La$_2$CF (R$\bar{3}$m, No. 166) | r2SCAN meta-GGA | cell volume per atom: 19.6 Å³ per atom
RbCu$_3$Se$_2$ (P$\bar{3}$m1, No. 164) | HSE06 hybrid DFT | cell volume per atom: 29.0 Å³ per atom
KCuCO$_3$ (P2$_1$/m, No. 11) | r²SCAN+rVV10 | cell volume per atom: 13.4 Å³ per atom
Li$_2$MgF$_4$ (Cmmm, No. 65), no spin | r²SCAN+U | cell volume per atom: 10.1 Å³ per atom
BaMgHgP (P4/nmm, No. 129) | r²SCAN+rVV10 | cell volume per atom: 27.4 Å³ per atom
Mg3NbN (P-3m1) | GGA-PBEsol | cell volume per atom: 16.8 Å³ per atom
calcite-type AlBO$_3$ | HSE06 hybrid DFT | cell volume per atom: 7.9 Å³ per atom [lab value: volume = 7.91 Å³/atom (diffraction)]
K$_2$PtBr$_4$ (P4/mmm, No. 123) | r²SCAN+rVV10 | cell volume per atom: 32.5 Å³ per atom
Ca$_2$SnGeO$_6$ (Fm$\bar{3}$m, No. 225) | r2SCAN meta-GGA | cell volume per atom: 11.6 Å³ per atom
AgBaO$_2$ (Cmcm, No. 63) | r²SCAN+rVV10 | cell volume per atom: 17.8 Å³ per atom
Cs$_2$NaPO$_4$ (P2$_1$/m, No. 11) | r2SCAN meta-GGA | cell volume per atom: 18.1 Å³ per atom
K$_3$SbSe$_4$ (I$\bar{4}$3m, No. 217) | r²SCAN+rVV10 | cell volume per atom: 31.1 Å³ per atom [lab value: K3SbSe4 (R3c): volume = 31.74 Å³/atom (diffraction)]